Calculated properties

Formula; Symmetry; System; Theory; Remark; Result
Al₂VO₄(PO₄); P3₂21, trigonal; -; r2SCAN+U; -; bulk elastic modulus 24 GPa
IrGe; Cmc21; -; r²SCAN; -; magnetic moment per atom 0.00 Bohr magnetons per atom
CuCl2; I-42d; element: Cu; r2SCAN+U+V; -; "average linear-response Hubbard U (r2SCAN) 5.53 eV; r2SCAN linear-response inter-site V averaged over the ligands 0.12 eV"
Na₂FeF₄; Cmmm, orthorhombic; -; r2SCAN+rVV10; the magnetic order is undecided; magnetic moment per atom 0.57 Bohr magnetons per atom
RbGaS₂; C2/c, monoclinic; -; GGA-PBE; -; "density 2.97 g/cm^3; energy above the convex hull of competing phases 24 meV per atom; crystal binding energy relative to isolated atoms 3.42 eV/atom"
CsTi₂AsTe₂; P4/mmm, tetragonal; u: 4.7, j: 0.2, double counting: fixed, kelvin: 600; PBEsol+DMFT at 600 K with U = 4.7 eV, J = 0.2 eV and a fixed double counting, paramagnetic; -; "band gap of the paramagnetic state from DMFT 0.0 eV; m*/m_DFT from DMFT 2.0; Sommerfeld constant per formula unit calculated within DMFT 46.7 mJ/(mol K²); maximum single-axis long-lived local moment of the paramagnetic phase from DMFT 0.7 Bohr magnetons; largest instantaneous local magnetic moment along one axis from DMFT 1.56 Bohr magnetons"
Zn₂Mo₃O₈; R3m, rhombohedral; without spin polarization; r²SCAN; -; enthalpy of formation -1.89 eV/atom
NiTeSe; P213; -; derived from a Pourbaix diagram (r2SCAN, with tabulated energies of ions and oxides); -; maximum Pourbaix decomposition energy per Ni atom at pH 0 from −0.2 to 0.2 V 0.72 eV
H-LaBO₃; P2₁/m, monoclinic; -; GGA-PBE; -; calculated smallest direct gap 4.21 eV
Na₃Ni₃PtO₈; R-3, rhombohedral; -; r2SCAN+U; the magnetic order is undecided; "maximum local magnetic moment 1.13 Bohr magnetons; saturation magnetization 0.21 T; min(E_non-FM) − EFM 1 meV per magnetic atom"
Ta2O3Cl4; C2/m; -; r²SCAN; -; magnetic moment per atom 0.00 Bohr magnetons per atom
KRh₂S₂; I4/mmm, tetragonal; -; GGA-PBE; -; "maximum local magnetic moment 0.43 Bohr magnetons; saturation magnetization 0.13 T; abs((N_↑ − N_↓)/(N_↑ + N_↓)) at EF 34 %; min(E_non-FM) − EFM 0.0 meV per magnetic atom"
Th3Mn2Fe5Co2; C2/m; -; r²SCAN; -; "density 9.96 g/cm^3; energy above the convex hull of competing phases 93 meV per atom; crystal binding energy relative to isolated atoms 4.76 eV/atom; density of states at the Fermi level 0.79 per eV per atom"
Sr₂CoO₂Br₂; I4/mmm, tetragonal; -; r²SCAN; -; "maximum local magnetic moment 2.40 Bohr magnetons; saturation magnetization 0.00 T; min(E_non-FM) − EFM -117 meV per magnetic atom"
InAl(BO₃)₂; R-3, rhombohedral; -; r²SCAN; -; enthalpy of formation -2.63 eV/atom
FeTiSiO₅; C2/c, monoclinic; -; r²SCAN; -; "density 3.88 g/cm^3; energy above the convex hull of competing phases 28 meV per atom; crystal binding energy relative to isolated atoms 6.24 eV/atom"